DFT results

* K2PaBr2Cl4 (I4/mmm): r2SCAN+rVV10 site-projected magnetic moment of Pa 0.91 μB
* VYO3 (P6_3cm): HSE06 calculated Eg^dir 2.34 eV [measured: VYO3 (perovskite, Pnma): band gap = 1.7 eV (single crystal, RIXS at O K edge)]
* nepheline (Al4Na3KSi4O16): r²SCAN average Bader charge of K 0.87 e, average Bader charge of Na 0.90 e, average Bader charge of Al 2.58 e, average Bader charge of Si 3.33 e, average Bader charge of O -1.70 e
* PbLiPO4 (Pna2_1): r²SCAN first-neighbor distance r(P–O) 1.53 angstrom, first-neighbor distance r(Li–O) 1.91 angstrom, first-neighbor distance r(Pb–O) 2.36 angstrom
* Ca5Zn4Ge (P4/mmm): r²SCAN average Bader volume per Ca atom 15.2 Å^3, average Bader volume per Zn atom 32.9 Å^3, average Bader volume per Ge atom 34.9 Å^3
* Yb2O2Te (P-3m1): r²SCAN net magnetization 0.18 T, spin polarization at the Fermi level -91 %
* CuTi2O10P2 (P2_1/c): r²SCAN DOS effective mass md* of the conduction band 4.7 m₀, electron effective density of states (Nc) at 300 K 2.6e+20 per cm³, energy of the next same-spin conduction band above the lowest conduction band 0.00 eV, exchange splitting between the conduction band minima of the two spin channels 1.42 eV, hole effective mass mh* 10 m₀, valence band DOS mass 5.2 m₀
* full-Heusler SnHfRu2: r²SCAN reflectivity at 450 nm 44 %, reflectivity at 550 nm 54 %, reflectivity at 633 nm 52 %, reflectivity at 650 nm 51 %
* Ti2CrAl2CuS8 (Cm): r²SCAN E_form -1.26 eV per atom
* Cu8Sc3 (C2/m): r²SCAN width of the photon-energy range with hyperbolic dispersion 0.00 eV, average interband dielectric loss factor ε″ over the 800–2500 nm band 35
* YTlGeBr6 (P312): r2SCAN with spin–orbit coupling valence-band spin splitting 48 meV, valence-band linear Rashba/Dresselhaus spin-splitting coefficient 0.32 eV Å, conduction-band spin splitting 100 meV, conduction-band spin-splitting coefficient α 0.92 eV Å
* Au5RhY6 (Immm): r²SCAN unscreened free-electron (Drude) plasma energy 4.77 eV, smallest eigenvalue of the unscreened plasma frequency tensor 4.24 eV, lowest bulk plasmon energy 12.02 eV, plasmonic FOM (−Re ε/Im ε) at 633 nm 0.51, solar absorptance αs (opaque) 38 %, daylight transmittance of a 10 nm film 53 %
* Sc3NiIn5 (P-62m): r²SCAN ħω_p 2.53 eV, √⟨v_F²⟩ 3.81 ×10⁵ m/s, ρλ 31.4 ×10⁻¹⁶ Ω m², minimum plasma energy ħω_p 2.21 eV, plasma frequency along the direction where it is highest 2.67 eV, ρλ product along the best axis 29.3 ×10⁻¹⁶ Ω m²
* V2CoIr2CuAl2 (P-4m2): r²SCAN average Bader volume per V atom 9.3 Å^3, average Bader volume per Co atom 13.2 Å^3, average Bader volume per Ir atom 24.9 Å^3, average Bader volume per Cu atom 12.9 Å^3, average Bader volume per Al atom 5.2 Å^3
* SrCu(SO4)2 (P-1): r²SCAN cell volume per atom 11.8 Å³/atom
* MgSr8 (I4/mmm): r²SCAN L* value 87, CIE a* -4, CIELAB b* 11, colour coordinate C* (CIELAB) 12